First-principles data

Within SevenNet-0 (machine-learned potential), Zr3CN2 (P-3m1) (remark: without LO-TO splitting) is found to have a highest phonon wavenumber at q = 0 (without LO–TO splitting) of 530 1/cm. Within PBE, VCr2AlO6 (vanadium chromium aluminum oxide) (R3) (remark: not the ground state; without LO-TO splitting) is found to have a highest phonon wavenumber at q = 0 (without LO–TO splitting) of 632 1/cm. PbFe2ZrO6 (lead iron zirconium oxide) (R3) was studied in CHGNet 0.3.0 (machine-learned potential) (remark: without LO-TO splitting), where its highest phonon wavenumber at q = 0 (without LO–TO splitting) equals 626 1/cm. Within PBEsol, CuCNTe (R3m) (remark: without LO-TO splitting) is found to have a highest phonon wavenumber at q = 0 (without LO–TO splitting) of 2168 1/cm. Within r2SCAN, ScLuAl2O6 (scandium lutetium aluminum oxide) (I-42m) (remark: without LO-TO splitting) is found to have a highest phonon wavenumber at q = 0 (without LO–TO splitting) of 846 1/cm. SrO2 (strontium oxide) (I4/mmm) (fixed SrN2 cell) was studied in PBE (remark: without LO-TO splitting), where its highest phonon wavenumber at q = 0 (without LO–TO splitting) equals 956 1/cm. In experiments on unstrained SrO2 (I4/mmm), the highest zone-centre phonon is 865 cm⁻¹ (powder, Raman). Within PBE, C (Fd-3m) (pressurized to 4 GPa) (remark: without LO-TO splitting) is found to have a highest phonon wavenumber at q = 0 (without LO–TO splitting) of 1302 1/cm. Experimentally, C (diamond, Fd-3m) at ambient pressure has a highest zone-centre phonon of 1332 cm⁻¹ (single crystal, T2g, Raman). A sheet of PbSe (-1% biaxial strain in its plane) was studied in PBEsol (remark: without LO-TO splitting), where its highest phonon wavenumber at q = 0 (without LO–TO splitting) equals 168 1/cm. Within PET-MAD-S 1.6+D3(BJ) (machine-learned potential), Bi4SSe3I4 (Pm) (remark: without LO-TO splitting) is found to have a highest phonon wavenumber at q = 0 (without LO–TO splitting) of 284 1/cm. YSc4InN6 (Cm) was studied in PET-OMAD-S (machine-learned potential) (remark: without LO-TO splitting), where its highest phonon wavenumber at q = 0 (without LO–TO splitting) equals 637 1/cm. MoNiSi (molybdenum nickel silicide) (F-43m) was studied in PBE (remark: without LO-TO splitting), where its highest phonon wavenumber at q = 0 (without LO–TO splitting) equals 284 1/cm. Within r2SCAN, ScLaAl2O6 (scandium lanthanum aluminum oxide) (P-3m1) (remark: without LO-TO splitting) is found to have a highest phonon wavenumber at q = 0 (without LO–TO splitting) of 865 1/cm. VSnS4 (vanadium tin sulfide) (Cmmm) was studied in AM05 (remark: without LO-TO splitting), where its highest phonon wavenumber at q = 0 (without LO–TO splitting) equals 358 1/cm. Cd2SSe (P-4m2) (+2% uniaxial deformation along [100], cell otherwise fixed) was studied in PBE (remark: without LO-TO splitting), where its highest phonon wavenumber at q = 0 (without LO–TO splitting) equals 228 1/cm. Within LDA, Li2SnMoO6 (lithium tin molybdenum oxide) (R-3) (remark: without LO-TO splitting) is found to have a highest phonon wavenumber at q = 0 (without LO–TO splitting) of 849 1/cm. Within PBE, wurtzite SiC (under uniaxial strain of -0.5% in the [0001] direction) (remark: without LO-TO splitting) is found to have a highest phonon wavenumber at q = 0 (without LO–TO splitting) of 823 1/cm. When unstrained SiC (3-layer polytype, F-43m) is measured, the highest zone-centre phonon is 795 cm⁻¹ (Raman).